First-principles data

Y2TaN3O (Immm) by r2SCAN → density 7.296 g/cm³, mean distance to the nearest neighbour 2.062 Å, lattice constant a 3.884 Å, lattice constant b 3.984 Å, lattice constant c 12.26 Å, mean distance from the Y site to its first shell of neighbours 2.188 Å
TaMo3S5Te3 (P3m1) by r²SCAN+D3(BJ) → density 6.722 g/cm³, mean distance to the nearest neighbour 2.503 Å, lattice constant a 3.340 Å, lattice constant c 25.87 Å, mean distance from the Mo site to its 6 nearest neighbours 2.562 Å
TeBiCl (P3m1) by HSE06+D3 → density 6.120 g/cm³, mean distance to the nearest neighbour 2.975 Å, lattice constant a 4.250 Å, lattice constant c 6.452 Å, mean distance from the Bi site to its 6 nearest neighbours 2.982 Å
NaAg2GaCl6 (R3) by PBEsol → density 3.885 g/cm³, mean distance to the nearest neighbour 2.459 Å, lattice constant a 6.631 Å, lattice constant c 17.55 Å, mean distance from the Ga site to its 6 nearest neighbours 2.385 Å
RbTmSe2 (R-3m) by PBEsol → density 5.816 g/cm³, mean distance to the nearest neighbour 2.982 Å, lattice constant a 4.169 Å, lattice constant c 23.46 Å, mean distance from the Rb site to its 6 nearest neighbours 3.396 Å
ZrCo6Ge6 (P6/mmm) by r2SCAN → density 8.713 g/cm³, mean distance to the nearest neighbour 2.428 Å, lattice constant a 5.023 Å, lattice constant c 7.680 Å, mean distance from the Zr site to its 20 nearest neighbours 3.029 Å; vs measured: density = 8.45 g/cm³, a = 5.061, c = 7.808 Å (diffraction)
La2Cr2C3 (C2/m) by r2SCAN → density 6.704 g/cm³, mean distance to the nearest neighbour 2.114 Å, lattice constant a 10.43 Å, lattice constant b 3.510 Å, lattice constant c 6.669 Å, β of the conventional cell 122.0 °
VMo2TaO8 (P3m1) by r²SCAN+rVV10 → density 6.762 g/cm³, mean distance to the nearest neighbour 2.023 Å, lattice constant a 2.835 Å, lattice constant c 19.46 Å, mean distance from the O site to its 3 nearest neighbours 2.023 Å
PdCoSi4 (R-3m) by r2SCAN → density 5.464 g/cm³, mean distance to the nearest neighbour 2.325 Å, lattice constant a 3.842 Å, lattice constant c 39.62 Å, mean distance from the Pd site to its 8 nearest neighbours 2.478 Å
Zr3TaSe8 (P2/m) by r²SCAN+rVV10 → density 5.966 g/cm³, mean distance to the nearest neighbour 2.652 Å
NaCuI6 (P-1) by HSE06 → density 3.908 g/cm³, mean distance to the nearest neighbour 2.676 Å, lattice constant a 4.711 Å, lattice constant b 7.571 Å, lattice constant c 10.32 Å, mean distance from the Cu site to its 4 nearest neighbours 2.555 Å
Ru3Ga (Fm-3m) by r2SCAN → density 11.03 g/cm³, mean distance to the nearest neighbour 2.632 Å, lattice constant a 6.078 Å, mean distance from the Ru site to its 8 nearest neighbours 2.632 Å
CaLuCuS3 (Cmcm) by r2SCAN → density 5.193 g/cm³, mean distance to the nearest neighbour 2.463 Å, lattice constant a 3.806 Å, lattice constant b 12.57 Å, lattice constant c 10.02 Å, mean distance from the Lu site to its 6 nearest neighbours 2.692 Å
Sb4O3 (R-3m) by r²SCAN+rVV10 → density 6.396 g/cm³, mean distance to the nearest neighbour 2.462 Å, lattice constant a 3.614 Å, lattice constant c 36.84 Å, mean distance from the O site to its first shell of neighbours 2.397 Å
Cu2CdSnS3Se (Cm), 50% unlike-species pairs, Cm ordering by r2SCAN → density 4.986 g/cm³, mean distance to the nearest neighbour 2.348 Å, lattice constant a 11.16 Å, lattice constant b 8.021 Å, lattice constant c 7.934 Å, β of the conventional cell 90.33 °
BaMoWO6 (P-31c) by r2SCAN → density 6.112 g/cm³, mean distance to the nearest neighbour 2.033 Å, lattice constant a 5.367 Å, lattice constant c 11.18 Å